Computed values

According to PBE, RuB4 in Pnnm, #58 (at 6 GPa) has a unit-cell parameter a of 4.724 angstrom, a lattice parameter b of 5.518 angstrom, a lattice parameter c of 3.093 angstrom, a calculated density of 5.944 g/cm³, an average distance from each atom to its closest neighbor of 1.800 angstrom and a smallest first-neighbour distance of ruthenium of 2.095 angstrom.
According to vdW-DF, Co5Ir in Amm2, #38 (at 1.5 GPa) has a near-Fermi-level density of states (DOS, window half-width ≈ 0.2 eV) of 1.101 states/eV per atom, a DOS spin polarization near E_F of -25.24 % and a maximum site-projected spin moment of 1.720 μB.
According to PET-OMat-S (machine-learned potential), Bi2V3Sc3 in Amm2, #38 (at 1 GPa) has a volume of 20 A^3/atom.
According to PBEsol, Cd5Se2Te3 in R3m, #160 (on the lattice of Hg5Se2Te3) has a theoretical E_gap of 0.2 eV. Experimentally, unstrained CdSe0.4Te0.6 (alloy) has a band gap of 1.32 eV (minimum of gap versus composition).
At the LDA level, AlGa in R-3m, #166 (remark: doubtful: it includes the strain energy of another functional's geometry) shows an E − E(Cmmm) of 3.55 meV atom⁻¹.
At the PBE+D3(BJ) level, MoWSe4 in Pmmn, #59 (-4.5% uniaxial strain along [001]) shows a unit-cell parameter a of 3.314 angstrom, a lattice parameter b of 12.84 angstrom, a lattice parameter c of 5.425 angstrom, a calculated density of 8.571 g/cm³, an average distance from each atom to its closest neighbor of 2.498 angstrom and a smallest first-neighbour distance of tungsten of 2.498 angstrom.
At the TPSS level, Ti2NbHfSi4 in Pmm2, #25 (at 6 GPa) shows a near-Fermi-level density of states (DOS, window half-width ≈ 0.2 eV) of 0.557 states/eV per atom.
At the PBE level, orthorhombic TiBaO3 (+1.2% biaxial strain in the (100) plane) shows a largest Ti–ligand distance in the first coordination shell of 1.992 angstrom and an out-of-plane strain normal to (100) of -0.822 %.
According to PBEsol, Tl2Cs2Br3Cl3 in Fmm2, #42 (-0.8% uniaxial strain along [010]) (remark: doubtful: the gap is so narrow that the bands may be inverted) has a directional harmonic mean hole mass ⟨1/m_h*⟩⁻¹ of 0.464 m_e.
At the PBE level, TiO2(B) in C2/m (+2% uniaxial strain along [010]) shows a unit-cell parameter a of 12.19 angstrom, a lattice parameter b of 3.835 angstrom, a lattice parameter c of 6.592 angstrom, a calculated density of 3.596 g/cm³, an average distance from each atom to its closest neighbor of 1.874 angstrom and a smallest first-neighbour distance of titanium of 1.778 angstrom. When TiO2 (C2/m) is measured, a = 12.197, b = 3.754, c = 6.535 Å (on the paper's own axes). When unstrained TiO2 (TiO2(B), monoclinic, C2/m) is measured, the density is 3.73 g/cm³.
According to PBEsol, TaLaO4 in P-4m2, #115 (at 2.5 GPa) has a unit-cell parameter a of 3.591 angstrom, a lattice parameter c of 5.643 angstrom, a calculated density of 8.759 g/cm³, an average distance from each atom to its closest neighbor of 2.157 angstrom and an average distance from the La site to its 4 nearest neighbors of 2.282 angstrom.
According to PET-OMat-S (machine-learned potential), Al2WMn in P4/mmm, #123 has a bulk modulus of 137 GPa.
According to CHGNet 0.3.0 (machine-learned potential), α-HFeO2 (remark: not the ground state) has a volume of 9 A^3/atom. As measured, HFeO2 (Pnma) has a volume of 8.63 Å³/atom (273 K, diffraction).
At the LDA level, Sn2Ge3SSe4 in Cm, #8 shows a volume of 23 A^3/atom.
At the PBEsol level, GeHf2O6 in C222 (+0.5% biaxial strain in the (100) plane) shows a theoretical E_g^dir of 4.531 eV.
According to PBE, Cd2SnZnO4 in I4mm, #107 (on the lattice of ZnSnGe2O4) has a near-Fermi-level density of states (DOS, window half-width ≈ 0.2 eV) of 0.194 states/eV per atom.
At the PBEsol level, GaInN2 in Pmc2_1, #26 (-1.5% uniaxial strain along [010]) shows a theoretical E_gap of 0.5 eV. As measured, In0.5Ga0.5N (alloy, wurtzite, P63mc) has a band gap of 1.75 eV (film, 295 K, optical absorption).
According to PBE+U, TiZn2GeO6 in R3, #146 (on the lattice of Zn2SnGeO6) has an electron band mass of 0.38 m_e.
According to MACE-MPA-0 (machine-learned potential), Cu3Au-type Pt3Sc (remark: without LO-TO splitting) has an ω_max(Γ) of 213 cm-1.
At the r²SCAN level, PdIrTi2Si4 in Pm, #6 (-3% biaxial strain in the (001) plane) shows a near-Fermi-level density of states (DOS, window half-width ≈ 0.2 eV) of 0.550 states/eV per atom, a strain energy E_s of 9.025 meV atom⁻¹ and an average of the two in-plane principal stresses (tension taken as positive) of -2.999 GPa.
At the HSEsol level, Au2HgSiTe4 in I-42m shows a theoretical E_gap of 0.0 eV.
According to PBEsol, InAl5As3P3 in P1, #1 has a theoretical E_g^dir of 1.490 eV.
According to PBEsol, Pt2Si in I4/mmm (+2.4% biaxial strain in the (110) plane) has a near-Fermi-level density of states (DOS, window half-width ≈ 0.2 eV) of 0.252 states/eV per atom, a mean magnitude of the group velocity on the Fermi surface of 10.58 10⁵ m/s, a strain energy E_s of 23.78 meV atom⁻¹ and an average of the two in-plane principal stresses (tension taken as positive) of 9.992 GPa.
According to PBEsol, Cd2ZnN2 in I4/mmm (-0.75% uniaxial strain along [110]) has a volume of 14 A^3/atom.
According to PBE, Pd2EuGe2 in P4/nmm, #129 (at 12 GPa) has a magnetization M of 1.4 μB per atom.
According to RPBE, body-centered cubic Pt (remark: doubtful: it includes the strain energy of another functional's geometry) has a total energy with respect to the face-centered cubic phase of 99.12 meV atom⁻¹.
According to SevenNet-l3i5 (machine-learned potential), SnSi5Ge6 in P3m1 (-3% biaxial strain in the (0001) plane) has a strain energy E_s of 17.95 meV atom⁻¹ and an average of the two in-plane principal stresses (tension taken as positive) of -4.205 GPa.
According to HSE06, Mo2W2S3Te5 in Pm, #6 (remark: doubtful: the step to a band edge, which was taken from another method's bands, may not hold here) has a theoretical E_g^dir of 0.635 eV.
According to LDA, HgBeS2 in P3m1 (remark: doubtful) has an elastic stiffness constant C44 of 21.73 GPa.
According to vdW-DF-cx, B2 AlIr has a volume of 13 A^3/atom.
According to PET-OMat-S (machine-learned potential), CsCl-type MnHg (-0.5% uniaxial strain along [001]) has a strain energy E_s of -0.004 meV atom⁻¹ and an axial stress under uniaxial loading (tensile positive) of -0.033 GPa.
According to PET-OMat-S (machine-learned potential), NiPd2PtSi4 in Pm, #6 (+3% biaxial strain in the (001) plane) has a strain energy E_s of 15.99 meV atom⁻¹ and an average of the two in-plane principal stresses (tension taken as positive) of 5.891 GPa.